| Compound | Symmetry | Case | Method | Remark | Result | experiment |
|---|---|---|---|---|---|---|
| SnSi<sub>3</sub> | Fmm2 | +1% biaxial strain in the (001) plane | LDA | - | E<sub>strain</sub> 1.866 meV atom⁻¹; mean in-plane stress σ<sub>∥</sub> (positive = tensile) 1.216 GPa | - |
| ScAu | R-3m | - | BLYP | - | DOS near E<sub>F</sub> (about ±0.4 eV) 0.861 states/eV per atom | - |
| body-centered tetragonal In | - | +1.5% biaxial strain in the (001) plane | AM05 | - | average volume per atom 26.1 A^3/atom | unstrained In (I4/mmm): volume 25.49 Å³/atom (diffraction) |
| AlBAs2 | R3m | -1.5% biaxial strain in the (0001) plane | PBEsol | - | average volume per atom 17.7 A^3/atom | - |
| CuAl | P6<sub>3</sub>/mmc | - | LDA | - | average volume per atom 12.9 A^3/atom | CuAl (C2/m): volume 14.03 Å³/atom (diffraction) |
| NbRuAl<sub>2</sub> | I-4m2 | - | PET-OMat-S (machine-learned potential) | - | single-crystal elastic constant C44 57.87 GPa; ν (Hill average) 0.381 | - |
| BaPd2P2 | I4/mmm | - | PBEsol | doubtful | c-axis lattice parameter 9.799 angstrom | - |
| α-B<sub>6</sub>O | - | - | HSE06 | - | calculated band gap 2.83 eV | - |
| NbW<sub>3</sub> | Pm-3m | - | PET-MAD-S 1.6 (machine-learned potential) | doubtful: the cell is unstable against strain in DFT | single-crystal elastic constant C11 78.94 GPa; single-crystal elastic constant C12 281.5 GPa; single-crystal elastic constant C44 -54.57 GPa | - |
| InBN2 | P-4m2 | +1% biaxial strain in the (110) plane, other dimensions held | PBEsol | - | average nearest-neighbor distance ⟨d<sub>NN</sub>⟩ 1.787 angstrom; min. In–1NN distance 2.122 angstrom; maximum distance from In to its first-shell neighbors 2.122 angstrom | - |
| half-Heusler TiCoAs | F-43m | - | LDA | doubtful: the result may have an error that comes from the set-up or the analysis | electron effective mass m* 0.98 mₑ | - |
| CdTe | - | at 1.5 GPa | PBE | - | calculated lowest direct band-gap energy E<sub>dir</sub> 0.697 eV | CdTe (F-43m) at ambient pressure: band gap 1.5 eV (bulk) |